MnSnO4 (space group Pbcn, No. 60) by the learned potential PET-OMATPES, at its own relaxed structure and not DFT's -> volume V after geometry optimisation with a machine-learned force field 10.57 Å3/atom, ML-potential energy of formation for structures optimised with the same potential -1.879 eV/atom, machine-learned force field energy above the hull of competing phases at MLFF-optimised geometries 54 meV atom⁻¹
Ir2B (space group Imm2, No. 44) by the learned potential PET-MAD, at its own relaxed structure and not DFT's -> volume V after geometry optimisation with a machine-learned force field 12.48 Å3/atom, ML-potential energy of formation for structures optimised with the same potential -0.166 eV/atom, machine-learned force field energy above the hull of competing phases at MLFF-optimised geometries 70 meV atom⁻¹
CuSnP (space group I-4, No. 82) by the learned potential PET-MAD, at its own relaxed structure and not DFT's -> volume V after geometry optimisation with a machine-learned force field 20.06 Å3/atom, ML-potential energy of formation for structures optimised with the same potential 0.149 eV/atom, machine-learned force field energy above the hull of competing phases at MLFF-optimised geometries 240 meV atom⁻¹
CoPtGa2Te6 (space group P2_1/m, No. 11) by the learned potential PET-OMat, at its own relaxed structure and not DFT's -> volume V after geometry optimisation with a machine-learned force field 29.18 Å3/atom, ML-potential energy of formation for structures optimised with the same potential -0.308 eV/atom, machine-learned force field energy above the hull of competing phases at MLFF-optimised geometries 34 meV atom⁻¹
Ti3AlP4 (space group I-4m2, No. 119) by the learned potential PET-MAD, at its own relaxed structure and not DFT's -> volume V after geometry optimisation with a machine-learned force field 15.69 Å3/atom, ML-potential energy of formation for structures optimised with the same potential -0.840 eV/atom, machine-learned force field energy above the hull of competing phases at MLFF-optimised geometries 332 meV atom⁻¹
BaAu (space group Cmcm, No. 63) by the learned potential PET-MAD, at its own relaxed structure and not DFT's -> volume V after geometry optimisation with a machine-learned force field 33.26 Å3/atom, ML-potential energy of formation for structures optimised with the same potential -0.831 eV/atom, machine-learned force field energy above the hull of competing phases at MLFF-optimised geometries -31 meV atom⁻¹; vs experiment: BaAu (Pnma): volume = 32.83 Å³/atom (diffraction)
A-type Y2O3 by the learned potential PET-MAD, at its own relaxed structure and not DFT's -> volume V after geometry optimisation with a machine-learned force field 13.59 Å3/atom, ML-potential energy of formation for structures optimised with the same potential -3.839 eV/atom, machine-learned force field energy above the hull of competing phases at MLFF-optimised geometries 56 meV atom⁻¹; vs experiment: Y2O3 (Ia-3): volume = 14.87 Å³/atom (diffraction); Y2O3 (cubic, Ia-3): formation enthalpy = -1905 kJ/mol, or -3.949 eV/atom (thermochemical tables)
RuSi3As3 (space group Pbca, No. 61) by the learned potential PET-MAD, at its own relaxed structure and not DFT's -> volume V after geometry optimisation with a machine-learned force field 18.90 Å3/atom, ML-potential energy of formation for structures optimised with the same potential -0.166 eV/atom, machine-learned force field energy above the hull of competing phases at MLFF-optimised geometries 123 meV atom⁻¹
Ni3P2 (space group P-3m1, No. 164) by the learned potential PET-OMATPES, at its own relaxed structure and not DFT's -> volume V after geometry optimisation with a machine-learned force field 12.88 Å3/atom, ML-potential energy of formation for structures optimised with the same potential -0.430 eV/atom, machine-learned force field energy above the hull of competing phases at MLFF-optimised geometries 77 meV atom⁻¹
TiGa2 (space group I4/mmm, No. 139) by the learned potential PET-MAD, at its own relaxed structure and not DFT's -> volume V after geometry optimisation with a machine-learned force field 15.79 Å3/atom, ML-potential energy of formation for structures optimised with the same potential -0.234 eV/atom, machine-learned force field energy above the hull of competing phases at MLFF-optimised geometries 264 meV atom⁻¹
Bi2O3 (space group Pc, No. 7) by the learned potential PET-MAD, at its own relaxed structure and not DFT's -> volume V after geometry optimisation with a machine-learned force field 17.42 Å3/atom, ML-potential energy of formation for structures optimised with the same potential -1.208 eV/atom, machine-learned force field energy above the hull of competing phases at MLFF-optimised geometries 75 meV atom⁻¹; vs experiment: Bi2O3 (P-421c): volume = 16.88 Å³/atom (diffraction); Bi2O3 (monoclinic, P21/c): formation enthalpy = -574 kJ/mol, or -1.19 eV/atom (298 K)
Mg3TeO5 (space group P2_1, No. 4) by the learned potential PET-MAD, at its own relaxed structure and not DFT's -> volume V after geometry optimisation with a machine-learned force field 12.47 Å3/atom, ML-potential energy of formation for structures optimised with the same potential -2.304 eV/atom, machine-learned force field energy above the hull of competing phases at MLFF-optimised geometries 79 meV atom⁻¹
CoNi2P2 (space group C2/m, No. 12) by the learned potential PET-OMATPES, at its own relaxed structure and not DFT's -> volume V after geometry optimisation with a machine-learned force field 11.61 Å3/atom, ML-potential energy of formation for structures optimised with the same potential -0.385 eV/atom, machine-learned force field energy above the hull of competing phases at MLFF-optimised geometries 126 meV atom⁻¹
ZnAl2SiO6 (space group P2_1, No. 4) by the learned potential PET-MAD, at its own relaxed structure and not DFT's -> volume V after geometry optimisation with a machine-learned force field 13.20 Å3/atom, ML-potential energy of formation for structures optimised with the same potential -2.798 eV/atom, machine-learned force field energy above the hull of competing phases at MLFF-optimised geometries 140 meV atom⁻¹
Al2TeS8 (space group P-1, No. 2) by the learned potential PET-MAD, at its own relaxed structure and not DFT's -> volume V after geometry optimisation with a machine-learned force field 28.23 Å3/atom, ML-potential energy of formation for structures optimised with the same potential -0.483 eV/atom, machine-learned force field energy above the hull of competing phases at MLFF-optimised geometries 83 meV atom⁻¹
Ga (space group Imma, No. 74) by the learned potential PET-MAD, at its own relaxed structure and not DFT's -> volume V after geometry optimisation with a machine-learned force field 20.90 Å3/atom, ML-potential energy of formation for structures optimised with the same potential 0.073 eV/atom, machine-learned force field energy above the hull of competing phases at MLFF-optimised geometries 73 meV atom⁻¹; vs experiment: Ga (Cmcm): volume = 18.68 Å³/atom (257 K, diffraction)
Sr2TiSiO6 (space group P-1, No. 2) by the learned potential PET-MAD, at its own relaxed structure and not DFT's -> volume V after geometry optimisation with a machine-learned force field 13.50 Å3/atom, ML-potential energy of formation for structures optimised with the same potential -3.279 eV/atom, machine-learned force field energy above the hull of competing phases at MLFF-optimised geometries 101 meV atom⁻¹
P5N5Te (space group P2_1/c, No. 14) by the learned potential PET-MAD, at its own relaxed structure and not DFT's -> volume V after geometry optimisation with a machine-learned force field 17.34 Å3/atom, ML-potential energy of formation for structures optimised with the same potential -0.189 eV/atom, machine-learned force field energy above the hull of competing phases at MLFF-optimised geometries 107 meV atom⁻¹
Sc3Se7 (space group P1, No. 1) by the learned potential PET-MAD, at its own relaxed structure and not DFT's -> volume V after geometry optimisation with a machine-learned force field 25.40 Å3/atom, ML-potential energy of formation for structures optimised with the same potential -1.331 eV/atom, machine-learned force field energy above the hull of competing phases at MLFF-optimised geometries 153 meV atom⁻¹
Al3NTe3 (space group C222_1, No. 20) by the learned potential PET-MAD, at its own relaxed structure and not DFT's -> volume V after geometry optimisation with a machine-learned force field 23.48 Å3/atom, ML-potential energy of formation for structures optimised with the same potential -0.582 eV/atom, machine-learned force field energy above the hull of competing phases at MLFF-optimised geometries 291 meV atom⁻¹
W21Ge16 (space group P-1, No. 2) by the learned potential PET-MAD, at its own relaxed structure and not DFT's -> volume V after geometry optimisation with a machine-learned force field 18.79 Å3/atom, ML-potential energy of formation for structures optimised with the same potential 0.140 eV/atom, machine-learned force field energy above the hull of competing phases at MLFF-optimised geometries 140 meV atom⁻¹
La3TiO6 (space group P2_1/c, No. 14) by the learned potential PET-MAD, at its own relaxed structure and not DFT's -> volume V after geometry optimisation with a machine-learned force field 14.60 Å3/atom, ML-potential energy of formation for structures optimised with the same potential -3.536 eV/atom, machine-learned force field energy above the hull of competing phases at MLFF-optimised geometries 67 meV atom⁻¹
Pt2O3 (space group R-3m, No. 166) by the learned potential PET-MAD, at its own relaxed structure and not DFT's -> volume V after geometry optimisation with a machine-learned force field 13.94 Å3/atom, ML-potential energy of formation for structures optimised with the same potential -0.365 eV/atom, machine-learned force field energy above the hull of competing phases at MLFF-optimised geometries 219 meV atom⁻¹
ZnAs2 (space group I41/amd) by the learned potential PET-MAD, at its own relaxed structure and not DFT's -> volume V after geometry optimisation with a machine-learned force field 22.66 Å3/atom, ML-potential energy of formation for structures optimised with the same potential -0.188 eV/atom, machine-learned force field energy above the hull of competing phases at MLFF-optimised geometries 33 meV atom⁻¹; vs experiment: ZnAs2 (P21/c): volume = 23.29 Å³/atom (diffraction), formation enthalpy = -7.6 kcal/mol (298 K)